When In3Pd3Pt3Sc2Zr (Imm2, #44) (biaxial ε∥ = -1%, (100) plane) is calculated with PET-MAD-S 1.6 (machine-learned potential) (remark: without LO-TO splitting), the ω_max(Γ) is 226 cm⁻¹.
We ran rVV10 on GaGeTe (C2/m, #12) (+1.5% [100] uniaxial strain) (remark: doubtful: it relaxed to a cell whose proportions differ from the given one's by over 8%; without LO-TO splitting) and found that its ω_max(Γ) is 261 cm⁻¹. Experimentally, unstrained GaGeTe (alpha, trigonal layered, R-3m) has a highest zone-centre phonon of 296 cm⁻¹ (300 K, Raman scattering).
We ran r2SCAN meta-GGA on Zn2Be4S3Se3 (P3m1, #156) (remark: without LO-TO splitting) and found that its ω_max(Γ) is 612 cm⁻¹.
When alpha-V2O5 is calculated with DFT (PBEsol) (remark: without LO-TO splitting), the ω_max(Γ) is 1034 cm⁻¹. Experimentally, it has a highest zone-centre phonon of 996 cm⁻¹ (layered V2O5 (PDF 41-1426), powder, operando Raman spectroscopy).
When InSr2O3Cl (P4/nmm, #129) is calculated with DFT (PBEsol) (remark: without LO-TO splitting), the ω_max(Γ) is 617 cm⁻¹.
When Zn4Si3GeN8 (P1) (at 1.5 GPa) is calculated with r2SCAN meta-GGA (remark: without LO-TO splitting), the ω_max(Γ) is 926 cm⁻¹.
When Zr3ScO (Pm-3m, #221) is calculated with SOGGA11 (remark: without LO-TO splitting), the ω_max(Γ) is 399 cm⁻¹.
We ran HSE06 hybrid DFT on SnPbBaO4 (Cmcm, #63) (remark: without LO-TO splitting) and found that its ω_max(Γ) is 752 cm⁻¹.
We ran r2SCAN meta-GGA on CuAgB2S4 (I-4) (+2.4% biaxial strain in the (100) plane, other dimensions held) (remark: without LO-TO splitting) and found that its ω_max(Γ) is 614 cm⁻¹.
We ran HSE06 hybrid DFT on chalcopyrite CuBSe2 (biaxial ε∥ = -1.5%, (100) plane) (remark: without LO-TO splitting) and found that its ω_max(Γ) is 623 cm⁻¹.
We ran r2SCAN meta-GGA on Ca3BrCl5 (Amm2, #38) (remark: without LO-TO splitting) and found that its ω_max(Γ) is 236 cm⁻¹.
When Sc2MnS2Se2 (P1, #1) is calculated with r2SCAN meta-GGA (remark: without LO-TO splitting), the ω_max(Γ) is 342 cm⁻¹.
When Ta2SrSi2C (P4/mmm, #123) is calculated with DFT (PBEsol) (remark: without LO-TO splitting), the ω_max(Γ) is 670 cm⁻¹.
When GaCuV2 (Pmmm, #47) is calculated with PET-MAD-S 1.6 (machine-learned potential) (remark: without LO-TO splitting), the ω_max(Γ) is 300 cm⁻¹.
We ran r2SCAN meta-GGA on PtPdH6 (R-3, #148) (biaxial ε∥ = +0.8%, (10-10) plane) (remark: without LO-TO splitting) and found that its ω_max(Γ) is 2071 cm⁻¹.
We ran r2SCAN meta-GGA on BiScCsH (P3m1, #156) (remark: without LO-TO splitting) and found that its ω_max(Γ) is 1363 cm⁻¹.